{"formula": "Ca₄BiTeSBr", "sg": "I4̄m2", "xc": "r²SCAN", "E_f [eV per atom]": -1.83}
{"formula": "SrTi2Ir3", "sg": "P4/mmm", "xc": "HSE06", "theoretical band gap [eV]": 0.00}
{"formula": "TiIrCu2", "sg": "P4/mmm", "xc": "PBEsol", "elastic constant C13 [GPa]": 169.9, "elastic constant C33 [GPa]": 257.5, "elastic constant C44 [GPa]": 116.4, "direction-averaged Drude plasma frequency [eV]": 3.974, "unscreened plasma energy in the basal plane [eV]": 4.436, "c-axis unscreened plasma energy [eV]": 2.830}
{"formula": "Ca2In2S5", "sg": "P-3m1", "case": "-1.6% biaxial strain in the (0001) plane", "xc": "r2SCAN+D3(BJ)", "frequency of the lowest Γ-point optical mode (negative values denote imaginary frequencies) [cm-1]": 28.07}
{"formula": "Hf2PdAu3", "sg": "P4mm", "xc": "MS-B86bl", "remark": "doubtful: it includes the strain energy of another functional's geometry", "E_f [eV per atom]": -0.79}
{"formula": "InGa₂AlAs₄", "sg": "Amm2", "case": "uniaxial strain ∥ [100]: -3%, transverse dimensions constant", "xc": "PET-OMat-S (machine-learned potential)", "frequency of the lowest Γ-point optical mode (negative values denote imaginary frequencies) [cm-1]": 30.99}
{"formula": "AgAuSn₈", "sg": "C222", "case": "biaxially strained by +2% in the (100) plane", "xc": "vdW-DF-cx", "average of the two in-plane principal stresses (tension taken as positive) [GPa]": 1.780}
{"formula": "AuAlS₂", "sg": "Ibam", "xc": "LDA", "reciprocal of the direction-averaged inverse hole effective mass [m_e]": 0.274}
{"formula": "Ca₂HgNSb", "sg": "P4/mmm", "xc": "HSE06", "volume [A^3/atom]": 21.8}
{"formula": "MoCuNi₂", "sg": "I4/mmm", "xc": "TM", "E_f [eV per atom]": 0.09}
{"formula": "Ba₂LaFeO₆", "sg": "Fm3̄m", "case": "same cell size and shape as Ba₂ScFeO₆", "xc": "HSE06", "remark": "without LO-TO splitting", "top zone-centre optical mode [cm-1]": 878}
{"formula": "SrFeIrP₂", "sg": "I4̄m2", "xc": "MACE-MPA-0 (machine-learned potential)", "elastic constant C44 [GPa]": 19.23, "ν_VRH": 0.327, "vL (polycrystal) [km/s]": 4.168, "polycrystalline shear wave velocity [km/s]": 2.112, "Debye characteristic temperature from elastic data [K]": 269.4}
{"formula": "lead antimonate", "sg": "Imma", "xc": "PBEsol", "reciprocal of the direction-averaged inverse hole effective mass [m_e]": 1.544, "shear modulus (VRH average) [GPa]": 72.40, "Hill-averaged Young's modulus [GPa]": 186.3, "ν_VRH": 0.287, "vL (polycrystal) [km/s]": 5.401}
{"formula": "CaPtGa2Sn", "sg": "Fmm2", "xc": "mBEEF", "mean density of states in a window of roughly ±0.4 eV centred on EF [states/eV per atom]": 0.357}
{"formula": "barium orthovanadate", "sg": "R3̄m", "case": "-0.75% uniaxial deformation along [11̄00]", "xc": "r2SCAN+D3(BJ)-ATM+SOC", "theoretical Eg^dir [eV]": 4.367, "experiment": "unstrained Ba3V2O8 (R-3m): band gap = 3.57 eV (powder, UV-vis diffuse reflectance)"}
{"formula": "BiGaO₃", "sg": "Cm", "case": "under 12 GPa pressure", "xc": "SevenNet-0+D3(BJ) (machine-learned potential)", "volume [A^3/atom]": 11.7}
{"formula": "LaMo2Si2C", "sg": "P4/mmm", "xc": "LDA", "E_f [eV per atom]": -0.54}
{"formula": "Bi₂S₂Te", "sg": "I4/mmm", "xc": "HISS", "theoretical band gap [eV]": 0.00}
{"formula": "hexagonal Pd2Ge", "sg": "P-62m", "case": "+3% biaxial strain in the (0001) plane", "xc": "r²SCAN", "lattice parameter a [Å]": 6.883, "cell length c [Å]": 3.308, "mass density [g/cc]": 10.48, "⟨dNN⟩ [Å]": 2.564, "shortest Ge–X distance (X in the first shell) [Å]": 2.516, "longest center-to-vertex distance in the Ge coordination polyhedron [Å]": 2.701, "experiment": "unstrained Pd2Ge (Fe2P type, P-62m): density = 10.69 g/cm³ (X-ray density); unstrained Pd2Ge (Fe2P type, P-62m): a = 6.673, c = 3.386 Å"}
{"formula": "HfTa₂Nb₃N₆", "sg": "P6̄m2", "xc": "PBEsol", "bulk resistivity at room temperature [μΩ·cm]": 23.7}
{"formula": "antifluorite dicalcium stannide", "xc": "r²SCAN", "shear modulus (VRH average) [GPa]": 23.14, "Hill-averaged Young's modulus [GPa]": 56.30, "elastic constant C11 [GPa]": 69.46, "elastic constant C12 [GPa]": 14.97, "elastic constant C44 [GPa]": 20.74}
{"formula": "monoclinic scheelite VBiO₄", "xc": "evGW@r2SCAN", "theoretical Eg^dir [eV]": 4.289}
{"formula": "AgGaSe2O8", "sg": "C2/m", "xc": "HSE06", "theoretical Eg^dir [eV]": 3.337}
{"formula": "CGe12Si3", "sg": "P3m1", "xc": "r²SCAN", "theoretical band gap [eV]": 0.00}